Simulation summary

crystal, symmetry, case, theory, remark, result, lab value
LuScTa2O8, P2, +1.5% uniaxial strain along [001], SevenNet-0 (machine-learned potential), -, "energy relative to the unstrained cell 1.654 meV/atom; uniaxial stress, positive in tension 2.891 GPa", -
La2O3, No. 191, starting from the P321 structure, PBEsol, doubtful: it includes the strain energy of another functional's geometry, energy relative to the P-3m1 structure 247.3 meV/atom, -
TaWC, No. 156, -, PBEsol, -, density of states within about 0.2 eV of the Fermi level 0.335 states/eV per atom; mean Fermi velocity 6.575 10⁵ m/s, -
Na2CdGe, No. 216, in the unit cell of Na2CdPb, LDA, -, elastic constant C44 5.26 GPa; Poisson's ratio (Hill average) 0.362; longitudinal speed of sound in a polycrystal 2.555 km/s; transverse speed of sound in a polycrystal 1.188 km/s; elastic Debye temperature 140.4 K, -
Ti3IrSi4, No. 6, biaxially strained by +1.6% in the (001) plane, r2SCAN, -, "density of states within about 0.2 eV of the Fermi level 0.473 states/eV per atom; energy relative to the unstrained cell 5.684 meV/atom; mean in-plane stress, positive in tension 4.106 GPa", -
CoAu2Ag, No. 25, -, PBE, -, longest distance from Ag to its first shell of neighbours 2.944 Å, -
Sr5Si3, No. 140, -, PBE, -, volume 32.3 Å³/atom, "volume = 32.17 Å³/atom (298 K, diffraction)"
Mg3S2Se, No. 164, biaxially strained by +1% in the (11-20) plane, LDA, -, lattice constant a 3.715 Å; lattice constant c 9.135 Å; density 3.311 g/cm³; mean distance to the nearest neighbour 2.605 Å; shortest distance from Se to its first shell of neighbours 2.667 Å; longest distance from Se to its first shell of neighbours 2.682 Å, -
MnNiP2, No. 164, in the unit cell of MnNiAs2, PBE, -, net moment 0.61 μB/atom, -
SnWSeTe3, P3m1, -, rev-vdW-DF2, -, volume 27.2 Å³/atom, -
SnSi3C2Ge2, No. 25, biaxially strained by +2.4% in the (001) plane, r2SCAN, -, lattice constant a 3.474 Å; lattice constant b 3.740 Å; lattice constant c 10.26 Å; density 4.637 g/cm³; mean distance to the nearest neighbour 2.141 Å; shortest distance from Si to its first shell of neighbours 1.974 Å, -
TiWRuNi, No. 99, -, PET-OMat-S (machine-learned potential), without LO-TO splitting, top optical phonon 269 cm-1, -
NbSi5C6, No. 156, -, GFN1-xTB (tight binding), -, lowest optical phonon at the zone centre (negative if imaginary) 77.06 cm⁻¹, -
Ag2CuSn, No. 156, under an applied pressure of 2.5 GPa, r2SCAN, -, change in volume -2.750 %, -
Eu5Ru3Al2, I213, -, PBE+U, -, energy of formation -0.01 eV/atom, -
Ga2TeSe, -, "sheet, +1% uniaxial strain in its plane, at right angles to a shortest lattice vector", r2SCAN, -, "energy relative to the unstrained cell 0.623 meV/atom; uniaxial stress, positive in tension 0.680 N/m", -